SnBi4Se7 (P-3m1, trigonal) | r2SCAN+rVV10 | cell volume per atom 28.7 Å³ per atom
ZrCs2I3Cl3 (R3m, rhombohedral) | r2SCAN+rVV10 | cell volume per atom 38.3 Å³ per atom
Be2Pd2Th (I4/mmm, tetragonal) | DFT (PBEsol) | cell volume per atom 15.5 Å³ per atom
NbSe2Cl2 (P-1, triclinic) | vdW-DF-cx | cell volume per atom 23.4 Å³ per atom; vs lab value: volume 23.68 Å³/atom (diffraction)
Nb5Se4 (I4/m, tetragonal) | r2SCAN+rVV10 | cell volume per atom 18.7 Å³ per atom
hafnium tribromide (HfBr3) (P6_3/mcm, hexagonal) | r2SCAN+rVV10 | cell volume per atom 29.9 Å³ per atom
LaNiSi3 (I4mm) | r2SCAN meta-GGA | cell volume per atom 16.9 Å³ per atom
LuGeF7 (P21/c) | r2SCAN meta-GGA | cell volume per atom 12.7 Å³ per atom
BiSrLiSe3 (Imm2, orthorhombic) | r2SCAN+rVV10 | cell volume per atom 26.5 Å³ per atom
Ru2TcB5 (P-6m2, hexagonal) | B3LYP | cell volume per atom 9.3 Å³ per atom
Lu2Ir2Al (Immm) | r2SCAN+rVV10 | cell volume per atom 18.9 Å³ per atom
TaThLaO6 (P-62c, hexagonal) | r2SCAN meta-GGA | cell volume per atom 14.6 Å³ per atom